First-principles data

| crystal | symmetry | case | measured | method | remark | result |
|---|---|---|---|---|---|---|
| Li6Ni2CuN3 | R-3 | - | - | GGA-PBEsol | - | density 3.47 g/cm³; energy above competing phases 25 meV/atom; states at Fermi level 0.11 per eV per atom |
| LiSbF₆ (lithium hexafluoroantimonate(V)) | R3̄ | - | - | diffusion Monte Carlo on cohesion (with LDA's fixed nodes) | - | cohesive energy by diffusion Monte Carlo 3.98 eV per atom |
| Ba2Sr2MnFeTa2O12 | P-4m2 | - | - | r²SCAN | - | largest atomic moment 3.82 μB; magnetisation 0.00 T; lead of parallel spins over the best other order -56 meV per magnetic atom |
| (103)-oriented KAgMnTe₂ surface | P4/nmm | - | - | r2SCAN+rVV10 | - | surface energy 0.39 J/m² |
| V₂O₅ (vanadia) | P4/nmm | - | V2O5 (Pmmn): smallest direct gap = 2.3 eV (powder, diffuse reflectance) | HSE | - | calculated least direct gap 2.20 eV |
| La₄O₅ | P3̄m1 | - | - | r²SCAN | the magnetic order is undecided | net moment 0.00 μB per atom |
| (100)-oriented Sc₆Ni₈Rh₈Si₇ surface | Fm3̄m | non-spin-polarized | - | r²SCAN | - | surface energy 2.23 J/m² |
| Mn3CoAl10 | P63/mmc | - | - | r²SCAN | - | volume 14.3 Å³ per atom |
| BaCoPtO₄ | P1̄ | - | - | r2SCAN+U | the magnetic order is undecided | net moment 0.00 μB per atom |
| Ni2Pd3 | P4/nmm | (105) surface | - | r²SCAN | - | work function 4.83 eV |
| ZnSb2Te4 | P-3m1 | start: r²SCAN | - | GW (G₀W₀@r2SCAN) | - | calculated band gap 0.69 eV |
| SrFeSi | P6̄m2 | - | - | r²SCAN | - | volume 23.7 Å³ per atom |